Computed values

Fe₃Ni₂ (P4/mmm, No. 123), [100] axis strained uniaxially by +1.6% by EAM (force field) => energy relative to the unstrained cell 0.955 meV/atom, uniaxial stress, positive in tension 1.745 GPa
Mn₂Co₃Si (P6₃/mmc, No. 194) by DFT (PBEsol) => net moment 1.52 μB/atom
Sr₃WO₆ (C2/m, No. 12) by HSE06 hybrid DFT => onset of strong absorption (10 per μm) 4.986 eV, reflectance at 589 nm 11.52 %, refractive index at 589 nm 2.028, extinction coefficient at 589 nm 0.000, refractive index at 193 nm 1.545, extinction coefficient at 193 nm 1.362
C₁₂H₁₂N₂Te₂ (P-1, No. 2) by HSE06+D3 => theoretical band gap 2.26 eV
HgZn₄S₃Se₂ (Imm2, No. 44) by PET-MAD-S 1.6 (machine-learned potential) => volume 22.0 Å³/atom
BaAg₂As₂ (I4/mmm, No. 139) by DFT (PBEsol) => volume 22.6 Å³/atom; vs lab value: volume = 23.02 Å³/atom (295 K, diffraction)
Ta₅Si₃ (I4/mcm, No. 140), fixed Pu₅Si₃ cell by DFT (PBEsol) => density of states within about 0.4 eV of the Fermi level 0.652 states/eV per atom
CoPt (P4/mmm, No. 123), fixed RuPt cell by DFT (PBEsol) => mean distance to the nearest neighbour 2.701 Å, mean distance from the Co site to its 12 nearest neighbours 2.713 Å
U₃O₈ (Cmmm, No. 65), input structure: Cmmm, No. 65 by DFT (PBEsol) => volume 14.9 Å³/atom; vs lab value: U3O8 (C222): volume = 15.08 Å³/atom (diffraction)
UAs (P6₃/mmc, No. 194), starting from the NiAs-type structure by DFT-LDA (remark: without LO-TO splitting) => top optical phonon 192 cm-1
Ta₂W₃Ni (C2, No. 5), P = 8 GPa by SevenNet-l3i5 (machine-learned potential) => volume 15.6 Å³/atom
GaSc₃N₄ (Imm2, No. 44) by r2SCAN meta-GGA => volume 12.9 Å³/atom
Ta₇Ge (Pm-3, No. 200) by HSE06 hybrid DFT => volume 17.8 Å³/atom
Na2Ge4O9 (Pca21) by SevenNet-0 (machine-learned potential) => volume 12.8 Å³/atom; vs lab value: Na2Ge4O9 (P-3c1): volume = 11.96 Å³/atom (295 K, diffraction)
VS3 (P-1), +3% shear strain between [100] and [010] by r²SCAN+D3(BJ) => net moment 0.00 μB/atom
Cd₃NbAu₄ (P4/mmm, No. 123) by DFT-LDA (remark: doubtful: it includes the strain energy of another functional's geometry) => energy of formation -0.18 eV/atom